| Formula | Space group | System | Functional | Remark | Result | expt. |
|---|---|---|---|---|---|---|
| monoclinic MoTe2 | - | - | r2SCAN+rVV10 | - | E_f -0.3 eV atom⁻¹ | formation enthalpy = -84 kJ/mol (powder, 298.15 K, quoted from O'Hare and Hope) |
| NbRe47 | P-62m | - | r²SCAN | - | E_f 0.0 eV atom⁻¹ | - |
| Ga incorporated in Si(001) at ε = −3.5% under As exposure with Δμ(As) = −0.2 eV | - | - | Our DFT code (LDA) | - | surface energy γ 0.551 J/m2; clearing potential Δμ_clear -0.940 eV; average surface stress τ_avg 1.81 N/m; distance from a phase boundary 0.74 eV; ΔE (segregation) -0.220 eV | - |
| Cd-doped InP (1×10¹⁴ cm⁻³) under +0.52% strain | - | - | effective-mass theory with HSE06 parameters and dopant level | the next with an even envelope | splitting ΔE to the next level 25.2 meV | - |
| K-doped SnO (10^18.75 cm⁻³) grown at 300 °C with an anion share of 1 | - | - | VASP (PBEsol) | an upper limit | log10 of the compensating charge density in cm⁻³ 12 | - |
| monoclinic NaErMgCl6 (sodium erbium magnesium chloride) | C2, No. 5 | element: Na, temperature: 600, vacancies: 2 | PET-OMat corrected by r2SCAN+rVV10, by classical dynamics | an upper limit | log10 Na self-diffusivity (or upper limit) in MD simulations with a DFT-corrected force field at T = 600 K and 2% Na-site vacancy concentration -7.97 cm²/s; logarithm of the sodium ion conductivity (or its upper limit) at 600 K with 2% vacancies on the sodium sublattice -3.86 log₁₀ of S/cm | - |
| orthorhombic NaHgPO4 | Cmcm, No. 63 | - | r²SCAN | - | shear modulus G 36 GPa; E-modulus 93 GPa | - |
| tetragonal Zr2CoAg2 intermetallic | I4/mmm, No. 139 | - | DFT-LDA | the magnetic order is undecided | total magnetic moment per atom 0.0 μB per atom | - |
| K2Na5O2Br2Cl | I4/mmm | - | r²SCAN | - | E_f -1.7 eV atom⁻¹ | - |
| sulvanite-type Cu3VSe4 | - | - | r²SCAN | - | atomic volume 22 Å3/atom | - |
| orthorhombic Ba2ZnSb2 (barium zinc antimonide) | Ibam, No. 72 | - | r²SCAN | - | theoretical density 5.36 g/cm3; decomposition energy (negative if stable) -64 meV atom⁻¹; cohesive energy per atom 3.21 eV atom⁻¹ | - |
| ZrO2: monoclinic ZrO2 with 2 O, 1 Si and 1 H added, and 1 Zr removed, in charge state −1, structure 6381ce | - | - | Our DFT code (PBEsol) | - | energy relative to the starting structure 0.61 eV | - |
| hexagonal Y5Pb3 intermetallic | P6_3/mcm, No. 193 | (0001) surface plane | GGA-PBE | - | E_surf 0.9 J/m2 | - |
| trigonal NiSe2 (nickel selenide) | P-3m1, No. 164 | (001) surface plane, no spin | r2SCAN+rVV10 | - | E_surf 0.3 J/m2 | - |
| Rh3Te8 | P2/m | - | GGA-PBEsol | - | E_f -0.3 eV atom⁻¹ | - |
| GaAs–GaP mixed crystal with 20% GaP and Be impurities at a density of 10^19.5 cm⁻³ (growth conditions: 1000 °C, anion share 0.4) | - | - | VASP (PBEsol with hybrid band edges) | - | log10 of the hole concentration in cm⁻³ 19.34; thermodynamic supersaturation -0.301 eV | - |
| monoclinic PtTi2Te4 (platinum titanium telluride) | C2/m, No. 12 | - | r2SCAN+rVV10 | - | theoretical density 7.98 g/cm3; cohesive energy per atom 4.38 eV atom⁻¹; density of states at the Fermi energy 0.42 per eV per atom | - |
| H–Si(O)(O)–O–Si–CH3 dimers at +0.5% strain | - | - | Quantum ESPRESSO (PBE, equivalent core) | - | ΔE_B(O 1s) -0.03 eV; Si 2p chemical shift for the right-hand atom 1.41 eV | - |
| BaAl2H8 | R-3m | - | r²SCAN | - | computed electronic band gap 4.3 eV | - |
| tetragonal DyNi2Sb2 (dysprosium nickel antimonide) | P4/nmm, No. 129 | (100) surface plane | r²SCAN | - | non-dissociative CH4 adsorption energy with the r2SCAN functional -0.29 eV | - |
| trigonal PbAc2I2 (lead actinium iodide) | P-3m1, No. 164 | - | vdW-DF-cx | - | E_f -1.1 eV atom⁻¹ | - |
| tetragonal KLiS (potassium lithium sulfide) | P4/nmm, No. 129 | - | HSE | - | computed lowest direct bandgap 4.30 eV | - |
| hexagonal Sr3PO4N | P6_3mc, No. 186 | - | r²SCAN | - | theoretical density 4.64 g/cm3; decomposition energy (negative if stable) 134 meV atom⁻¹; cohesive energy per atom 5.35 eV atom⁻¹ | - |
| orthorhombic YScS3 (yttrium scandium sulfide) | Pnma, No. 62 | point defect H_i | the study of a defect (r2SCAN, against HSE06's band edges) | - | mid-gap defect formation energy in the most favourable chemical-potential limit 1.40 eV | - |